{"compound": "In2GaAl2BAs6", "space_group": "P1, no. 1", "system": "P1 order with 55% unlike pairs", "method": "r2SCAN meta-GGA", "E_rel (reference: Cm ordering, 30% unlike pairs) [meV/atom]": -0.255}
{"compound": "SiO2", "space_group": "P6222", "system": "+2.4% uniaxial strain along [0001]", "method": "DFT-LDA", "calculated electronic band gap [eV]": 5.37, "measured": "unstrained SiO2 (amorphous, fused silica): band gap 9.0 eV (298 K)"}
{"compound": "TaAg", "space_group": "Pm-3m, no. 221", "method": "RPA@r2SCAN", "formation energy from the elements [eV/atom]": 0.63}
{"compound": "Ruddlesden–Popper Sr3V2O7", "system": "at 1.5 GPa", "method": "CHGNet 0.3.0 (machine-learned potential)", "atomic volume [A^3/atom]": 12.8}
{"compound": "AuNi8CuSn2", "space_group": "P3m1, no. 156", "method": "r2SCAN meta-GGA", "crystallographic density D_x [g/cm3]": 10.62, "avg. NN distance r_NN [angstrom]": 2.512, "a-axis length [angstrom]": 4.142, "unit cell dimension c [angstrom]": 10.18, "average distance from the Au site to its 8 nearest neighbors [angstrom]": 2.535}
{"compound": "perovskite KZnF3", "space_group": "Pm-3m, no. 221", "system": "+2.4% biaxial strain in the (110) plane, other dimensions held", "method": "HSE06@PBE", "calculated electronic band gap [eV]": 6.10}
{"compound": "PtAgO2", "space_group": "P2/m", "method": "DFT (PBEsol)", "Debye temperature derived from elastic moduli [K]": 263.5}
{"compound": "MgZn3S4", "space_group": "R3m, no. 160", "method": "DFT (PBEsol)", "atomic volume [A^3/atom]": 20.0}
{"compound": "Cu4Ag2Al9", "space_group": "C2/m, no. 12", "method": "PET-MAD-S 1.6 (machine-learned potential)", "lowest zone-center optical phonon frequency (negative if imaginary) [cm⁻¹]": 79.36}
{"compound": "C2H8N2", "space_group": "P21/c", "system": "at 4 GPa", "method": "HSE06+D3", "atomic volume [A^3/atom]": 5.9, "measured": "C2H8N2 (P21/c) at ambient pressure: volume 7.04 Å³/atom (296 K, diffraction)"}
{"compound": "MgIn2S4", "space_group": "P63mc", "system": "+0.5% uniaxial strain along [1-100]", "method": "HSE06@PBE", "calculated electronic band gap [eV]": 1.47}
{"compound": "Co3Pd5", "space_group": "P4/mmm", "system": "+1.5% biaxial strain in the (001) plane", "method": "HSE06 hybrid DFT", "calculated electronic band gap [eV]": 0.00}